Simulation summary

* Mo3ReS7Te (space group Cm): PBE+D3(BJ) lattice constant a 25.44 Å, lattice constant b 3.155 Å, lattice constant c 5.495 Å, density 6.369 g/cm³, mean distance to the nearest neighbour 2.420 Å, β of the conventional cell 102.4 °
* ScAlN2 (space group Pmc21), Pm order with 67% unlike pairs: SevenNet-l3i5 (machine-learned potential) volume 12.4 Å³/atom
* SnCdSeTe (space group R3m, no. 160), on the lattice of SnGeSeTe: rVV10 (remark: without LO-TO splitting) highest zone-center phonon frequency 133 cm-1
* C15 CaAl2, at 1.5 GPa: PBEsol lattice constant a 7.880 Å, density 2.553 g/cm³, mean distance to the nearest neighbour 2.946 Å, shortest distance from Ca to its first shell of neighbours 3.267 Å, longest distance from Ca to its first shell of neighbours 3.412 Å, change in volume -2.361 %; vs experiment: CaAl2 (C15 (Cu2Mg type), Fd-3m) at ambient pressure: a = 8.04 Å (diffraction); CaAl2 (Fd-3m) at ambient pressure: density 2.405 g/cm³ (X-ray density)
* KScZr2O6 (space group Amm2, no. 38): SCAN formation energy -3.39 eV/atom
* ScGa2AlO6 (space group P4/mmm, no. 123), at 6 GPa: PBEsol volume 10.9 Å³/atom
* CoPt3Ni2Cu6 (space group Pmm2, no. 25), -2.4% biaxial strain in the (100) plane: PBEsol density of states within about 0.4 eV of the Fermi level 0.833 states/eV per atom, spin polarisation near the Fermi level -23.76 %, largest spin moment on one atom 1.582 μB, mean in-plane stress, positive in tension -6.506 GPa
* Li2CoCl4 (space group Cmmm, no. 65), +1% uniaxial strain along [010]: LDA (VWN)+U largest spin moment on one atom 2.623 μB; vs experiment: unstrained Li2CoCl4 (low temperature orthorhombic, Cmmm): ordered moment 2.19 μB (for Co, 3.5 K, neutron powder diffraction)
* V6BC3 (space group Amm2): PET-OMAD-S (machine-learned potential) shear modulus (Hill average) 199.8 GPa, Young's modulus (Hill average) 488.1 GPa, Poisson's ratio (Hill average) 0.221, longitudinal speed of sound in a polycrystal 9.284 km/s, transverse speed of sound in a polycrystal 5.555 km/s, elastic Debye temperature 878.6 K
* brookite TiO2, -1.5% biaxial strain in the (001) plane: PBE longest distance from Ti to its first shell of neighbours 2.094 Å, strain normal to the (001) plane 1.516 %
* NbRu3O8 (space group Cmmm, no. 65), at 2 GPa: PBE theoretical band gap 0.00 eV
* MgCdGe2O4 (space group P4mm, no. 99): HSE06 theoretical smallest direct gap 1.899 eV
* BaTi3O6 (space group P4/mmm, no. 123): PBEsol density of states within about 0.2 eV of the Fermi level 0.515 states/eV per atom, spin polarisation near the Fermi level 69.69 %, largest spin moment on one atom 1.022 μB
* Al5P4Bi (space group I-4, no. 82): PBEsol bulk modulus 76 GPa
* PbMgSeTe (space group P3m1): HSE06 theoretical band gap 1.48 eV
* SnSi2O6 (space group C2), -1% uniaxial strain along [100]: PBE theoretical smallest direct gap 3.788 eV
* WMo3Te8 (space group Pmm2): HSE06@PBE theoretical band gap 1.12 eV
* rock-salt BaTe (space group Fm-3m, no. 225), +2.4% uniaxial strain along [001], other dimensions held: PBE theoretical band gap 1.63 eV
* Li2NbSe2 (space group Fmm2): r2SCAN theoretical band gap 0.00 eV
* ZrS2 (space group Fm-3m, no. 225): PBEsol density 4.360 g/cm³, mean distance to the nearest neighbour 2.678 Å, lattice constant a 6.186 Å, mean distance from the S site to its 4 nearest neighbours 2.678 Å; vs experiment: ZrS2 (C6 (CdI2 type), P-3m1): density 3.87 g/cm³ (298 K)
* CaSeO4 (space group P6222): PBEsol density 3.129 g/cm³, mean distance to the nearest neighbour 1.770 Å, lattice constant a 7.151 Å, lattice constant c 6.580 Å; vs experiment: CaSeO4 (tetragonal, I41/a): density 3.93 g/cm³
* BePbSSe (space group R3m, no. 160): PBE (remark: doubtful: it relaxed to a cell whose proportions differ from the given one's by over 8%) formation energy -0.49 eV/atom
* Sr3ZrSn2O9 (space group Cmmm, no. 65): AM05 theoretical smallest direct gap 2.551 eV
* Ni4SiTi3 (space group Pm, no. 6): PET-OMat-S (machine-learned potential) shear modulus (Hill average) 54.25 GPa, Young's modulus (Hill average) 146.4 GPa, Poisson's ratio (Hill average) 0.349, longitudinal speed of sound in a polycrystal 6.007 km/s, transverse speed of sound in a polycrystal 2.890 km/s, elastic Debye temperature 411.5 K